Calculations on Mg2SiGeN4 in Pc (biaxially strained by +1.5% in the (010) plane) with PBE+D3 yield a calculated direct band gap of 3.328 eV.

Calculations on lanthanum copper oxyselenide in P4/nmm (uniaxially strained by +2% along [100]) with GGA-PBEsol yield a unit-cell edge length c of 8.549 Å, a ρ of 7.032 g/cm^3, an avg. NN distance rNN of 2.413 Å, a min. Cu–1NN distance of 2.476 Å, a distance from copper to the furthest atom in its first coordination sphere of 2.500 Å and a mean lateral strain ε_lat of -0.622 %. As measured, unstrained LaCuOSe (P4/nmm) has a = 4.066, c = 8.812 Å.

Calculations on YZrTe2 in R-3m (at 6 GPa) with GGA-PBE yield a density of electronic states g(E) within roughly 0.2 eV on either side of the Fermi level of 0.655 states/eV per atom and a ⟨vF⟩ of 5.487 10⁵ m/s.

Calculations on a freestanding sheet of NbSnSe4 (in the unit cell of NbSnS4) with GGA-PBEsol yield an E_vac − EF of 5.20 eV.

With GGA-PBE, we obtain for Al2PAs in R3m a CBM effective mass of 0.33 m_e.

With GGA-PBE, we obtain for TiTa2NbAl12 in Pmmm a density of electronic states g(E) within roughly 0.4 eV on either side of the Fermi level of 0.247 states/eV per atom.

Calculations on NbReS4 in P-6m2 with LDA (VWN) yield a calculated band gap of 0.00 eV. Experimentally, NbReS4 (alloy, P-6m2) has an optical gap of 1.03 eV (1 layer, FTIR absorption onset).

Calculations on Cd3PAs in P3m1 (at 2 GPa) with TPSS yield a density of electronic states g(E) within roughly 0.2 eV on either side of the Fermi level of 0.172 states/eV per atom.

With LAK, we obtain for Mg3Ir in P63/mmc (remark: doubtful: it includes the strain energy of another functional's geometry) an E_form of -0.38 eV atom⁻¹.

Calculations on IrMoO5 in Amm2 (+1.2% biaxial strain in the (001) plane) with GGA-PBEsol yield an atomic volume of 13.1 Å³ per atom.

Calculations on Sr2YInSe5 in Cmc2_1 with r²SCAN yield a CBM effective mass of 0.25 m_e.

Calculations on InCuGa2O4 in P-6m2 with GGA-PBEsol yield an E_form of -1.47 eV atom⁻¹.

Calculations on SrPbHf2O6 in P4/mmm with GGA-PBEsol yield an E_form of -2.96 eV atom⁻¹.

Calculations on FeAu4 in R-3m with PBE+rVV10L yield a density of electronic states g(E) within roughly 0.2 eV on either side of the Fermi level of 0.605 states/eV per atom, a spin polarization near EF of -51.36 % and a maximum site-projected spin moment of 2.966 μ_B.

Calculations on Sr2SnZrO6 in P4/mmm (at 12 GPa) with rigid-ion Morse (force field) yield an atomic volume of 13.1 Å³ per atom.

Calculations on ilmenite-type manganese metastannate in R-3 with GGA-PBEsol yield an atomic volume of 12.0 Å³ per atom. Measurements on it find a volume of 12.02 Å³/atom (diffraction).

With rev-vdW-DF2, we obtain for FeVN2Cl2 in P-6m2 an E_form of -0.47 eV atom⁻¹.

With GGA-PBEsol, we obtain for FeNiB2 in Pmc2_1 (+2.25% shear, axes [001] and [010]) (remark: doubtful) a density of electronic states g(E) within roughly 0.2 eV on either side of the Fermi level of 0.229 states/eV per atom.

Calculations on Cd2TiSnO6 in R3 (+1.6% biaxial strain parallel to (0001), zero out-of-plane strain) with r²SCAN yield a mean biaxial stress (tension positive) of 6.536 GPa.

With GGA-PBE, we obtain for SnSi5Ge6 in Pm (uniaxially strained by -1.6% along [100]) an atomic volume of 22.9 Å³ per atom.

With GGA-PBE, we obtain for wurtzite MgTe in P63mc (+2% biaxial strain in the (11-20) plane) an energy relative to the unstrained structure of 4.526 meV/atom and a mean biaxial stress (tension positive) of 1.073 GPa.

Calculations on ZrSnSe4 in I-4 (+4.5% biaxial strain in the (110) plane) with HSE06@PBE yield a calculated direct band gap of 1.601 eV.

Calculations on w-boron nitride (uniaxially strained by +2% along [11-20]) with GGA-PBEsol yield a calculated band gap of 4.94 eV. Experiment gives unstrained BN (h-BN, P63/mmc) a band gap of 6.1 eV.

With rigid-ion Morse (force field), we obtain for MgZn3O4 in Cm (biaxially strained by +1.2% in the (100) plane) (remark: without LO-TO splitting) an ω_max(Γ) of 642 cm^-1.

Calculations on anti-rutile dititanium nitride (uniaxially strained by -1.5% along [100]) with GGA-PBEsol yield a calculated band gap of 0.00 eV.

Calculations on SnSi3C4 in P-43m (biaxially strained by +1% in the (111) plane) with mBJ+SOC yield a CBM effective mass of 0.46 m_e.

Calculations on Ti2Ru3RhAl2 in P4/mmm with PET-OMAD-S (machine-learned potential) yield an E_form of -0.78 eV atom⁻¹.

Calculations on TaVC2 in P4/mmm with SCAN yield an E_form of -0.54 eV atom⁻¹.

Calculations on Sr2TiSnO6 in P4/mmm with GGA-PBEsol yield an atomic volume of 12.6 Å³ per atom.

Calculations on K2NiF4-type SRO214 (+1.5% shear, axes [100] and [001]) with GGA-PBE yield a density of electronic states g(E) within roughly 0.2 eV on either side of the Fermi level of 0.508 states/eV per atom, a spin polarization near EF of 9.52 %, a maximum site-projected spin moment of 0.192 μ_B, an energy relative to the unstrained structure of 0.606 meV/atom and a shear stress σs of 0.926 GPa.

With HSE, we obtain for MgO in Fm-3m a calculated band gap of 6.20 eV. As measured, it has a band gap of 7.8 eV (direct).

Calculations on V6Ni16GeSi6 in Fm-3m with GGA-PBE yield an E_form of -0.43 eV atom⁻¹.